Computed values

At the DFT-r2SCAN level, Sc4O (Cmce) shows a formation energy of -1.27 eV per atom.
At the DFT-r2SCAN level, S in an interstitial position in La2AgIn8 (P4/mmm, #123) shows a change of the cell's net moment with one S atom added of 0.00 μB.
Measurements on Bi2(SeO3)3 (P21/c) find a volume of 15.25 Å³/atom (293 K, diffraction). At the DFT-r2SCAN level, Bi2(SeO3)3 (Pnma) shows a volume of 15.7 Å³ per atom.
At the DFT-r2SCAN level, CoAl24B7N32 (P1, #1) shows a density of 3.28 g/cm³, an energy above competing phases of 214 meV/atom and a cohesive energy of 5.80 eV/atom.
According to DFT-r2SCAN, ordered Zr0.5Ti1.5InN (P3m1, #156) has a formation energy of -1.19 eV per atom.
In experiments on Cu3VO4 (I-42m), the optical gap is 1.17 eV (roughly, at an unstated temperature, by diffuse reflectance, on a powder). According to DD-RSH-CAM with spin-orbit coupling, Cu3VO4 (I-42m, #121) has a computed band gap of 2.37 eV.
At the DFT-r2SCAN level, Ti5O8 (P1, #1) shows a density of 4.48 g/cm³, an energy above competing phases of 16 meV/atom, a cohesive energy of 6.74 eV/atom and a states at Fermi level of 0.27 per eV per atom.
According to DFT-r2SCAN, Rh3Bi2S2 (C2/m, #12) has a bulk modulus of 70 GPa.